First-principles data

In the lab, Tl (Im-3m) shows a volume of 29.25 Å³/atom (diffraction). r2SCAN gives cubic Tl [Im-3m] a mean atomic volume of 30 A^3/atom.

Experimentally, unstrained SnZnO3 (R-3) has an optical gap of 3.7 eV (at an unstated temperature, by optical absorption). PBE predicts that rhombohedral SnZnO3 [R32] (-3.6% equibiaxial strain in (0001)) has a theoretical minimum direct band gap of 1.160 eV.

In experiments on Cs2AgBiBr6 (Fm-3m), the Young's modulus is 22.6 GPa, the C11 is 40.2 GPa (single crystal, 293 K, Brillouin light scattering), the C12 is 19.4 GPa (single crystal, 293 K, Brillouin light scattering) and the C44 is 10.1 GPa (single crystal, 293 K, Brillouin light scattering). optB88-vdW predicts that Cs2AgBiBr6 [Fm-3m] has a polycrystalline shear modulus in the Voigt-Reuss-Hill approximation of 9.72 GPa, a Hill-averaged Young's modulus of 25.81 GPa, an elastic constant C11 of 45.44 GPa, an elastic constant C12 of 14.86 GPa and an elastic constant C44 of 7.11 GPa.

PBEsol gives LaAs2AlO6 [R3] (at 7.5 GPa) a mean atomic volume of 12 A^3/atom.

r2SCAN gives a two-dimensional structure of ordered Hf0.5Ti0.5Se2 (cell parameters taken from HfZrSe4) a VBM depth below vacuum of 5.8 eV.

r2SCAN predicts that a two-dimensional structure of ordered W0.5Mo0.5Se2 has a theoretical band gap of 1.6 eV.

PBEsol predicts that tetragonal Ti2LaNaO6 [P4/mmm] (under uniaxial strain of -1.2% in the [010] direction) has an energy relative to the unstrained structure of 1.453 meV per atom and an axial stress under uniaxial loading (tensile positive) of -3.101 GPa.

In the lab, unstrained AlSb (F-43m) shows a smallest direct gap of 2.27 eV (300 K). GW (G0W0@PBE) gives AlSb (under uniaxial strain of -1.5% in the [001] direction) a theoretical minimum direct band gap of 2.311 eV.

PET-OMat-S+D3(BJ) (machine-learned potential) gives 1T-HfS2 (+1% equibiaxial strain in (0001)) an energy relative to the unstrained structure of 2.182 meV per atom and an average in-plane stress (tensile positive) of 1.628 GPa.

r2SCAN gives trigonal ordered Sb2Se0.75Te0.25 [P3m1] (-2.4% equibiaxial strain in (0001)) an a of 4.061 Å, a c of 24.75 Å, a theoretical density of 6.287 g/cc, a nearest-neighbor distance averaged over all atoms of 2.878 Å, a distance from tellurium to the closest atom in its first coordination shell of 2.997 Å and a longest Te bond length in the first coordination shell of 3.791 Å.

PBE gives TaPbS2 [P63/mmc] (remark: doubtful) a density of electronic states g(E) within roughly 0.2 eV on either side of the Fermi level of 0.370 states/eV per atom.

PBEsol gives rhombohedral AlGa2ScO6 [R3] (remark: doubtful) a directional harmonic mean hole mass ⟨1/m_h*⟩⁻¹ of 1.892 m0.

GFN1-xTB (tight binding) predicts that rhombohedral Si7Ge3Sn4 [R3m] (at 4.5 GPa) has a mean atomic volume of 24 A^3/atom.

PBE gives trigonal Al2Zn [P-3m1] (-2% equibiaxial strain in (0001)) (remark: doubtful: the k-mesh, or the interpolation on it, may be too coarse) a c of 7.064 Å, a theoretical density of 4.224 g/cc, a longest Zn bond length in the first coordination shell of 2.836 Å and a perpendicular strain ε_⊥ along the (0001) normal of 1.049 %.

PBE gives GeSc4Te7 [P-3m1] (+1.6% biaxial strain in the (0001) plane, other dimensions held) a CBM effective mass of 0.67 m0.

PET-MAD-S 1.6+D3(BJ) (machine-learned potential) predicts that PbHgS2 [R3m] has a mean atomic volume of 24 A^3/atom.